Simulation summary

Q: What does r2SCAN+rVV10 give for Ba2 Ge1 S4 (Pnma) (remark: without LO-TO splitting)?
A: The ω_max(Γ) is 430 cm-1.

Q: What does r²SCAN give for Al6 Co1 Ga2 (P-62m)?
A: The ρ is 4.25 g cm⁻³, the ΔE vs. competing phases is 54 meV atom⁻¹, the cohesive energy is 3.67 eV/atom and the total DOS at the Fermi energy is 0.26 per eV per atom.

Q: What does r²SCAN give for Ge1 Mo1 O4 (1 0 0) (I4_1md)?
A: The surface energy σ is 1.07 J m⁻².

Task: estimate the r2SCAN+U result for Sr2CeO4 (distrontium cerate) (Pbam).
Answer: formation energy per atom -3.42 eV/atom

Task: estimate the diffusion Monte Carlo on cohesion (with LDA's fixed nodes) result for Ba1 C2 O6 Rb2 (R-3m).
Answer: cohesive energy E_coh from diffusion quantum Monte Carlo 5.34 eV/atom

Q: What does r²SCAN give for Cu1 O1 Zr3 (Cmcm)?
A: The net magnetic moment μ is 0.00 Bohr magnetons per atom.

Q: What does a photovoltaic cell's simulation (drift-diffusion, with HSE06's gap and AMSET on r2SCAN's bands) give for Be1 P4 Si2 Zn1 (I-4)?
A: The PCE under the lamp is 8.7 %, the PV cell fill factor in lamplight is 76 %, the short-circuit current density Jsc normalized to lamp irradiance is 140 mA/W and the open-circuit voltage (VOC) under the lamp is 0.82 V.

Q: What does r²SCAN give for half-Heusler MgNiBi?
A: The net magnetic moment μ is 0.00 Bohr magnetons per atom.

Task: estimate the r²SCAN result for O4 Ru1 Sr1 (I4_1/a).
Answer: volume 14.6 Å3/atom

Q: What does r²SCAN give for LaCo2Ga5 (Immm)?
A: The ρ is 7.48 g cm⁻³, the ΔE vs. competing phases is 25 meV atom⁻¹, the cohesive energy is 3.86 eV/atom and the total DOS at the Fermi energy is 0.49 per eV per atom.

Q: What does r²SCAN give for Au1 Ni1 Sn1 (P6_3/mmc)?
A: The net magnetic moment μ is 0.00 Bohr magnetons per atom.

Q: What does r²SCAN give for Ge1 Te1 Zr2 (P6_3/mmc)?
A: The volume is 22.7 Å3/atom.

Task: estimate the r2SCAN+rVV10 result for Cu2CdSiS4 (Pmn21).
Answer: net magnetic moment μ 0.00 Bohr magnetons per atom

Task: estimate the r²SCAN result for AgAuZn2 (Fm-3m).
Answer: ρ 11.65 g cm⁻³, ΔE vs. competing phases -4 meV atom⁻¹, cohesive energy 2.45 eV/atom and total DOS at the Fermi energy 0.23 per eV per atom

Q: What does AFQMC on the volume (with the RPA's size correction) give for cubic zinc hexafluorozirconate?
A: The B0 (AFQMC) is 93.7 GPa, the AFQMC equilibrium volume is 16.23 Å3/atom and the ΔV/V (AFQMC − DFT) is -0.6 %.

Q: What does r²SCAN give for B1 Be1 Fe1 (0 1 0) (Cmcm)?
A: The workfunction is 3.78 eV.

Task: estimate the PBEsol+DMFT at 600 K with a fixed double counting, paramagnetic result for N6 Ti4 Y1 (Cmcm).
Answer: computed paramagnetic-phase band gap from dynamical mean-field theory 0.0 eV, DMFT quasiparticle mass enhancement m*/mb 1.12, DMFT-calculated electronic heat capacity coefficient per f.u. 4.8 mJ/(mol K²), largest instantaneous local magnetic moment along one axis from DMFT 1.37 μB and largest long-lived local moment along one axis in paramagnetic DMFT 0.04 μB

Task: estimate the r²SCAN result for Li2PtH6 (lithium hexahydridoplatinate(IV)) (Fm-3m).
Answer: ρ 4.77 g cm⁻³, ΔE vs. competing phases -44 meV atom⁻¹ and cohesive energy 2.96 eV/atom

Task: estimate the r²SCAN result for N2 Zn1 Zr1 (I4_1/amd).
Answer: modulus of elasticity in shear 87 GPa and modulus of elasticity 226 GPa

Task: estimate the r²SCAN result for Nb1 Ni15 Sb4 (P4/mmm) (remark: the magnetic order is undecided).
Answer: maximum on-site magnetic moment 0.24 μB, magnetization 0.10 T, spin polarization ratio at the Fermi energy (absolute value) 5 % and ferromagnetic stabilization energy relative to the lowest competing magnetic order 0.0 meV per magnetic atom

Task: estimate the r2SCAN+rVV10 result for Ca1 Li2 Se4 Si1 (3 1 0) (I-42m).
Answer: surface energy σ 0.56 J m⁻²

Q: What does r²SCAN give for Ir2 O6 Sr1 (P-31m)?
A: The ρ is 7.46 g cm⁻³, the ΔE vs. competing phases is 11 meV atom⁻¹ and the cohesive energy is 5.06 eV/atom.

Task: estimate the r²SCAN result for Gd1 Na1 O2 (I4_1/amd).
Answer: volume 14.1 Å3/atom
When it is measured, the volume is 14.28 Å³/atom (diffraction).

Task: estimate the r²SCAN result for ScAlCO (P63mc).
Answer: mean linear thermal expansion coefficient at 300 K within the full quasi-harmonic approximation (r2SCAN) 6.5 ppm/°C and fraction of the positive contribution to thermal expansion canceled by modes with negative Grüneisen parameters at 300 K (r2SCAN) 0.00 %

Task: estimate the r2SCAN+U result for Ca2 O3 V1 (Immm).
Answer: bulk modulus K 120 GPa

Q: What does r²SCAN give for La3 Ni2 Sn3 (Cmcm)?
A: The modulus of elasticity in shear is 33.2 GPa and the modulus of elasticity is 86 GPa.

Task: estimate the r²SCAN result for Co1 V1 (Pm-3m).
Answer: ρ 7.57 g cm⁻³, ΔE vs. competing phases -48 meV atom⁻¹, cohesive energy 4.85 eV/atom and total DOS at the Fermi energy 0.42 per eV per atom

Task: estimate the the RPA on the volume (on r2SCAN's orbitals) result for Cd2 Si1 Te4 (I-42m).
Answer: V_RPA 33.87 Å3/atom

Task: estimate the r²SCAN result for Ag1 F4 Sm1 (I4_1/amd).
Answer: volume 14.8 Å3/atom

Task: estimate the r2SCAN+rVV10 result for ordered ZnTe0.875S0.125 (F-43m).
Answer: volume 26.9 Å3/atom

Q: What does r²SCAN give for Co4 Ge2 Hf3 Si2 (Immm)?
A: The ρ is 10.41 g cm⁻³, the ΔE vs. competing phases is -12 meV atom⁻¹, the cohesive energy is 5.68 eV/atom and the total DOS at the Fermi energy is 0.40 per eV per atom.

Q: What does r²SCAN give for H10 Mg3 Sr2 (C2/m)?
A: The modulus of elasticity in shear is 30 GPa and the modulus of elasticity is 74 GPa.